First-principles data

Compound, Space group, Case, Theory, Remark, Result, lab value
K₂HgSiSe₄, I-42m, -, vdW-DF2, -, ΔH_f -0.75 eV per atom, -
MgSn, Pm-3m, lattice fixed to that of InSn, HSE03, -, calculated E_gap 0.00 eV, -
TaWMo₂, C2/m, -, BEEF-vdW, -, ΔH_f -0.09 eV per atom, -
AuCu, Pm-3m, -, r²SCAN, -, mean atomic volume 14.5 Å³ per atom, AuCu (P4/mmm): volume = 14.39 Å³/atom (diffraction)
BeO, P4₂/mnm, "biaxial ε_∥ = +4.5%, (110) plane", HSE, -, calculated E_g (direct) 8.252 eV, "unstrained BeO (P63mc): band gap = 10.59 eV (ground-state structure, not zinc-blende)"
Pb₃Ge₂Sn, Imm2, -, GGA-PBEsol, without LO-TO splitting, highest-frequency Γ mode without LO–TO splitting 212 1/cm, -
Ba2AsI, R-3m, -, r²SCAN, -, "lowest zone-centre optic mode frequency (negative when imaginary) 55.47 1/cm; mean phonon thermal conductivity κ_ph at a temperature of 300 K 1.700 W/m-K; in-plane (⊥ c) lattice thermal conductivity at 300 K 1.979 W/m-K; phonon thermal conductivity along the c-axis at 300 K 1.144 W/m-K; κ_l,avg (300 K, no isotope scattering) 1.703 W/m-K", -
Rb₂LiIrI₆, P-3m1, at p = 1 GPa, r²SCAN, without LO-TO splitting, highest-frequency Γ mode without LO–TO splitting 256 1/cm, -